Compound  Space group  Case  Method  Remark  Result  observed
tetragonal BGe2P  I-42d  -  HSE06  -  volumetric mass density 4.642 g/cm³; mean distance to the closest neighbouring atom 2.153 angstrom; a-axis length 5.127 angstrom; lattice parameter c 10.18 angstrom; Ge–neighbour distance averaged over the 2 closest atoms 2.081 angstrom  -
rock-salt InN  Fm-3m  +3% uniaxial strain along [110], other dimensions held  r²SCAN  without LO-TO splitting  top zone-centre optical mode 289 1/cm  InN (F-43m): highest zone-centre phonon 457 cm⁻¹ (film, Raman scattering)
tetragonal V2Al  I4/mmm  -  LDA  -  atomic volume 13.5 Å^3/atom  -
tetragonal Ga2Se5  I4/m  -  PBEsol  -  atomic volume 23.9 Å^3/atom  -
trigonal MgCd2F6  P-31m  -  PBEsol+U  -  m_h* (harmonic average over directions) 1.830 m_0  -
monoclinic CsRbAlInO4  P2/m  -  SevenNet-0 (machine-learned potential)  -  incompressibility 92 GPa  -
cubic Ba2RuInO6  Fm-3m  -  LDA  not the ground state; doubtful: the gap is so narrow that the bands may be crossed or inverted  computed bandgap energy 0.11 eV  -
hexagonal RbAcS2  P6_3/mmc  -  SevenNet-0 (machine-learned potential)  -  C44 12.50 GPa; Poisson's ratio (Voigt–Reuss–Hill average) 0.230; speed of sound (longitudinal, polycrystalline) 3.164 km s⁻¹; transverse acoustic velocity v_T in polycrystalline form 1.873 km s⁻¹; Debye temperature Θ_D from the average sound velocity 190.7 K  -
rhombohedral Be2Zn5S5Te2  R3m  -  PBEsol  without LO-TO splitting  top zone-centre optical mode 602 1/cm  -
Ag2InGaO4  P-6m2  -  HISS  -  computed direct band gap 3.560 eV  -
trigonal GaAl2P2As  P3m1  at 1 GPa  r²SCAN  -  wavenumber of the lowest-lying optical phonon at the Brillouin zone centre (negative if imaginary) 73.24 1/cm; mean κ_lat (T = 300 K) 48.47 W m-1 K-1; lattice thermal conductivity perpendicular to the c axis at 300 K 54.20 W m-1 K-1; c-axis component of the lattice thermal conductivity tensor at 300 K 37.00 W m-1 K-1; average κ_L at 300 K (isotopically pure) 49.27 W m-1 K-1  -
orthorhombic Li3SbSe2Te2  Cmm2  -  r²SCAN  -  atomic volume 35.0 Å^3/atom  -
monoclinic CaLi2SiSTe3  Cm  -  HSE06  -  incompressibility 28 GPa  -
trigonal ZrTi3O2S2  P3m1  -  r²SCAN-L  -  computed bandgap energy 0.00 eV  -
orthorhombic ordered Mg0.75Zn0.25O  Cmmm  -  AM05  -  atomic volume 9.6 Å^3/atom  -
hexagonal ordered W0.25Mo0.75Se2  P-6m2  +1.5% uniaxial strain along [11-20], other dimensions held  r²SCANh  -  computed direct band gap 1.660 eV  -
tetragonal Cs2Mg2PAs  P4mm  -  PET-MAD-S 1.6 (machine-learned potential)  -  formation energy from the elements -0.81 eV per atom  -
orthorhombic PtCd5  Cmmm  on the lattice of PtAu5  HSE06  without LO-TO splitting  top zone-centre optical mode 192 1/cm  -
cubic Fr2BaSrF6  Fm-3m  +1% biaxial strain in the (111) plane  HISS  -  wavenumber of the lowest-lying optical phonon at the Brillouin zone centre (negative if imaginary) -67.24 1/cm  -
TlBiSTe  R3m  on the lattice of KBiSTe  HSE06  -  wavenumber of the lowest-lying optical phonon at the Brillouin zone centre (negative if imaginary) 37.22 1/cm  -
tetragonal MgCu2HfTe4  I-42m  -3% biaxial strain in the (001) plane, other dimensions held  PBEsol  without LO-TO splitting  top zone-centre optical mode 278 1/cm  -
CsRbZn2Bi2  P4mm  -  r²SCAN  -  atomic volume 34.9 Å^3/atom  -
cubic MnCo7  Fm-3m  -  SevenNet-l3i5 (machine-learned potential)  -  atomic volume 10.4 Å^3/atom  -
Ir2CuZn4  Cmmm  -  PBEsol  -  density of electronic states g(E) within roughly 0.2 eV on either side of the Fermi level 0.250 states/eV per atom; Voigt–Reuss–Hill shear modulus 66.10 GPa; Hill Young's modulus E_H 175.4 GPa; Poisson's ratio (Voigt–Reuss–Hill average) 0.327; speed of sound (longitudinal, polycrystalline) 4.676 km s⁻¹; transverse acoustic velocity v_T in polycrystalline form 2.372 km s⁻¹  -